DFT results

Ca4Mn3O9 in Cm | r2SCAN | theoretical density: 4.12 g/cm³ | E_coh: 5.39 eV/atom
PrPt5 in P6/mmm | PBE | theoretical density: 16.34 g/cm³ | signed distance to the hull of all other phases (positive above): -61 meV per atom | density of states at the Fermi level: 0.73 per eV per atom
CrLiO4V in Imma | r2SCAN | largest site-resolved magnetic moment: 2.33 μ_B | magnetic polarization J: 0.00 T
SrS·2H2O in P4mm | r2SCAN+rVV10 | E_form: -1.41 eV/atom
Bi2O2Se in I4/mmm | an optimally tuned hybrid with spin-orbit coupling | theoretical band-gap energy: 0.98 eV
BeNNa in Pnma | G0W0 with the Bethe-Salpeter equation (from r2SCAN) | lowest zero-momentum exciton energy EX (G0W0/BSE): 3.38 eV | theoretical exciton binding energy Eb accounted for in the optical band gap: 0.40 eV
O7Ru2Sr3 in Ccce | r2SCAN | atomic volume: 13.1 Å³ per atom; vs lab value: O7Ru2Sr3 (I4/mmm): volume 12.96 Å³/atom (diffraction)
CrCuF6K in P4mm | r2SCAN+U | largest site-resolved magnetic moment: 2.34 μ_B | magnetic polarization J: 0.00 T | energetic preference for ferromagnetism over the lowest-lying alternative ordering: -46 meV per magnetic atom
Ga2SrTe4 in I422 | r2SCAN | atomic volume: 33.6 Å³ per atom; vs lab value: Ga2SrTe4 (Cccm): volume 32.54 Å³/atom (diffraction)
Ca2Sn in Pnma | PBE | theoretical density: 3.43 g/cm³ | signed distance to the hull of all other phases (positive above): -53 meV per atom | E_coh: 2.98 eV/atom | density of states at the Fermi level: 0.03 per eV per atom; vs lab value: density 3.47 g/cm³ (single crystal, 273 K)
CrMn3O8 in P1, element: Li | r2SCAN+U | avg. E_bind of interstitial Li: 3.69 eV/atom | average Li intercalation voltage: 3.69 V | relative volume change on filling with lithium: 4.7 % | number of Li atoms inserted per formula unit: 1 | energy above the convex hull of competing phases when fully loaded with lithium: 42 meV per atom
CoCuF7Sr in C2/c | a study of an altermagnet's splitting in HSE06 (with r2SCAN's k-mesh correction) (remark: from a coarse k-mesh) | mean AM spin splitting at the HSE06 level: 0.043 eV
GdMnCl in P63/mmc | PBE | largest site-resolved magnetic moment: 6.93 μ_B | magnetic polarization J: 1.08 T | abs(P(EF)): 34 % | energetic preference for ferromagnetism over the lowest-lying alternative ordering: 0.0 meV per magnetic atom
Ba6Pr2Ga4O15 in Cmc21, no spin | r2SCAN | E_form: -2.81 eV/atom
AuBr in Cmcm | r2SCAN+D4 | E_form: -0.07 eV/atom; vs lab value: AuBr (phase not stated): formation enthalpy -14 kJ/mol (298 K)
BeV3 in Pm-3n | r2SCAN | E_form: -0.03 eV/atom
Ca7Sb2Si2 in R-3m | diffusion Monte Carlo on cohesion (with LDA's fixed nodes) | E_coh (DMC): 3.25 eV/atom
MnO4P in C2/c | r2SCAN+rVV10 | theoretical density: 3.85 g/cm³ | signed distance to the hull of all other phases (positive above): -44 meV per atom | E_coh: 5.41 eV/atom; vs lab value: MnO4P (purpurite, Pnma): density 3.4 g/cm³
O3PbTi in P4mm | HSE06 | theoretical minimum direct energy gap: 3.34 eV
CaO6Sc2Th in P21/m | r2SCAN | atomic volume: 12.8 Å³ per atom
Mn2TiMoO6 in R3 | r2SCAN+U | atomic volume: 11.1 Å³ per atom
KPd2As in R-3m | r2SCAN | E_form: -0.37 eV/atom
BaNaP in P-62m | r2SCAN+rVV10 | theoretical density: 3.77 g/cm³ | signed distance to the hull of all other phases (positive above): -75 meV per atom | E_coh: 3.29 eV/atom
NiAs-type NiTe in P63/mmc | PBE | atomic volume: 18.6 Å³ per atom; vs lab value: volume 18.15 Å³/atom (diffraction)
SrV2O6 in Cmc21 | r2SCAN | modulus of elasticity in shear: 33 GPa | modulus of elasticity: 83 GPa
CsF5Mn in Pnma | r2SCAN+U | largest site-resolved magnetic moment: 2.44 μ_B | magnetic polarization J: 0.00 T | energetic preference for ferromagnetism over the lowest-lying alternative ordering: -5 meV per magnetic atom
Mn5Na6Te8 in C2 | r2SCAN (remark: the magnetic order is undecided) | net magnetic moment μ: 0.26 μB per atom
monoclinic Cu2GeS3 | r2SCAN | net magnetic moment μ: 0.00 μB per atom
As2Mg3Te2Zn2 in P-4m2 | r2SCANh | theoretical minimum direct energy gap: 1.62 eV | theoretical density: 4.28 g/cm³
CrF6Rb2Zn in P4/mbm | r2SCAN+U (remark: the magnetic order is undecided) | largest site-resolved magnetic moment: 3.11 μ_B | magnetic polarization J: 0.32 T | energetic preference for ferromagnetism over the lowest-lying alternative ordering: 0.0 meV per magnetic atom
antifluorite Rb2O in Fm-3m | PBE | atomic volume: 27.0 Å³ per atom; vs lab value: volume 25.52 Å³/atom (diffraction)
Ag5Te4Tl3 in Pm | PBE | theoretical density: 7.88 g/cm³ | signed distance to the hull of all other phases (positive above): 36 meV per atom | E_coh: 2.50 eV/atom